First-principles data

PBEsol predicts that a neutral Ag-on-In antisite in Ag3In [Cmmm] (under +0.5% of biaxial strain in the (110) plane, 32-atom cell, In-rich) has a formation energy of 0.17 eV. PBE+D3 gives In6AsSb5 [Cm] a formation energy from the elements of -0.14 eV per atom. PBE predicts that a (001)-oriented slab of Au4Ag (slab thickness ca. 7 Å, Miller indices {110} in the underlying cubic lattice, Li substitution at the outermost Au positions) has an avg. NN distance r_NN of 2.674 Å, an out-of-plane distance between the outermost atoms of 5.258 Å and a nearest-neighbour distance from a substitution site to the rest of the slab of 2.629 Å. LDA gives Ti2GaAl [Pmmm] (remark: doubtful: it includes the strain energy of another functional's geometry) a formation energy from the elements of -0.46 eV per atom. PBE predicts that a neutral missing nitrogen atom (v_{N}) (site 2 of 2) in delta-molybdenum mononitride [P63mc] (32-atom host supercell) has a mean outward displacement of first-shell atoms from the defect site of 0.026 Å and a greatest distance moved by any host atom of 0.094 Å. r²SCAN gives InGaSeTe [R3m] a m_h* (harmonic average over directions) of 0.232 mₑ. PBE predicts that a (0 0 1)-oriented MnP-type rhodium germanide surface (12.9 Å thick film) has an E_vac − E_F of 4.45 eV. PBEsol predicts that the (100) surface of PtPdGeSi [Pmn21] (7.1 Å film) has an avg. NN distance r_NN of 2.399 Å, a slab thickness d between the centres of the outermost atoms of 5.504 Å and a shortest interatomic distance of 2.328 Å. PBEsol gives Sb substituting for Si (6-fold site) in SnGe3Si2N8 [R3m] (1 in 4) an a-axis length of 5.900 Å, a lattice constant c of 14.51 Å, a mean dopant–neighbour distance over the 6 closest atoms of 2.103 Å and a per-atom volume change ΔV/V_0 of 4.760 %. MACE-MPA-0 (machine-learned potential) predicts that an arsenic-for-silicon substitution (As_{Si}) (next to 4 Pd and 2 Pt) in PtPdSi2 [P4mm] (1 out of 16) has an energy of substitution of 0.88 eV. r²SCAN predicts that HfGe3Si4O16 [P1] has a formation energy from the elements of -2.57 eV per atom. Experimentally, bulk SiO2 (P42/mnm) has an optical gap of 8.75 eV (single crystal, 290 K, optical absorption threshold). HSE06@PBE gives the (1 0 0) facet of stishovite (silica) [P42/mnm] (12.6 Å thick film) a calculated energy gap of 6.68 eV. B3LYP gives a neutral missing gallium atom (v_{Ga}) in Ag2AlGaS4 [I-4] (32-atom host supercell) a calculated max. energy gap near E_F of 2.005 eV, a total magnetization of the cell of 2.99 μ_B and a highest spin magnetic moment among all atomic sites of 0.293 μ_B. PBE predicts that the (1 0 0) facet of argutite (germanium dioxide) (6.7 Å thick film) has an avg. NN distance r_NN of 1.864 Å, a slab thickness d between the centres of the outermost atoms of 6.419 Å and a shortest interatomic distance of 1.836 Å. r²SCAN predicts that a neutral Si vacancy (next to 4 Hf, 2 Pt and 4 Si) in HfPtSi2 [Pmc21] (32-atom cell) has a mean outward displacement of first-shell atoms from the defect site of -0.037 Å and a greatest distance moved by any host atom of 0.095 Å. r²SCAN predicts that the (1 1 1) facet of cuprite (cuprous oxide) (12.1 Å thick film) has a surface energy σ of 0.98 J m-2. PBEsol gives a 2D slab of SnSSe [C2/m] (N = 2 layers) an IP of 6.10 eV. mBJ gives an aluminum-for-titanium substitution (Al_{Ti}) (site 2 of 2) in HfZrTi2O8 [Imm2] (25% Al-doped) a calculated max. energy gap near E_F of 2.636 eV and a calculated E_gap (HOMO-LUMO) of 0.060 eV. revPBE predicts that As substituting for Se (site 6 of 6) in PbHg2Zn3Se6 [Cm] (5.56% As) has a calculated max. energy gap near E_F of 1.182 eV and a calculated E_gap (HOMO-LUMO) of 0.000 eV. HSE06@PBE gives the (11-20) surface of Al2CO [P-6m2] (6.9 Å film) an electron affinity (EA) of 2.52 eV. MACE-MPA-0 (machine-learned potential) predicts that LaNi2As2 [P4/nmm] has an average volume per atom of 17.3 Å3/atom. SCAN gives an aluminum-for-tin substitution (Al_{Sn}) (next to 4 Sn) in Sn3Si7 [I-4m2] (16.7% Al-doped) an electronic DOS in a window of about ±0.4 eV centered on the Fermi energy of 0.120 states/eV per atom. AM05 gives Hf2ZrTiN4 [P-1] an electronic DOS in a window of about ±0.4 eV centered on the Fermi energy of 0.364 states/eV per atom. PBEsol gives a (10-10)-oriented slab of silver (Ag) (thickness ≈ 7 Å) an E_vac − E_F of 4.48 eV. PBEsol gives a (10-10)-oriented slab of zinc selenide (ZnSe) (thickness ≈ 10 Å) an electron affinity (EA) of 3.95 eV. r²SCAN gives a neutral O vacancy (site 3 of 4) in LaYNb2O8 [C2] (24-atom cell, from the pure elements) a formation energy of 6.34 eV. PBE+D3(BJ) predicts that a (11-20)-oriented Al2PAs surface [R3m] (6.0 Å thick film) has an IP of 5.54 eV. HSE06 predicts that a neutral missing phosphorus atom (v_{P}) in Mg2ZnPAs [P3m1] (30-atom host supercell) has a calculated max. energy gap near E_F of 1.013 eV, a calculated E_gap (HOMO-LUMO) of 0.000 eV, a total magnetization of the cell of 1 μ_B and a highest spin magnetic moment among all atomic sites of 0.056 μ_B. PBEsol predicts that Fe3Ni2 [C2/m] (remark: doubtful: it includes the strain energy of another functional's geometry) has a formation energy from the elements of 0.05 eV per atom. LDA predicts that a (11-20)-oriented NaAgClBr surface [R3m] (8.3 Å thick film) has an IP of 5.98 eV. PET-MAD-S 1.6 (machine-learned potential) predicts that HfZrTiN3 [P3m1] has a formation energy from the elements of -1.94 eV per atom. PBE predicts that a (0 1 0)-oriented ZrW2TiC4 surface [C2/m] (4.7 Å thick film) has a surface energy σ of 2.98 J m-2.